DFT results

Within GGA-PBE, θ-CuGa<sub>2</sub> (space group P4/mmm, No. 123) (uniaxial strain ∥ [110]: +0.5%) is found to have a mean atomic volume of 16 Å3/atom. As measured, unstrained CuGa2 (P4/mmm) has a volume of 15.59 Å³/atom (diffraction).

Within DFT-LDA, an isolated sheet of SnO is found to have a length of lattice vector a of 3.326 Å, a cell length b of 3.577 Å, an out-of-plane distance between the outermost atoms of 2.691 Å and a distance from O to its farthest first-shell neighbor of 2.159 Å.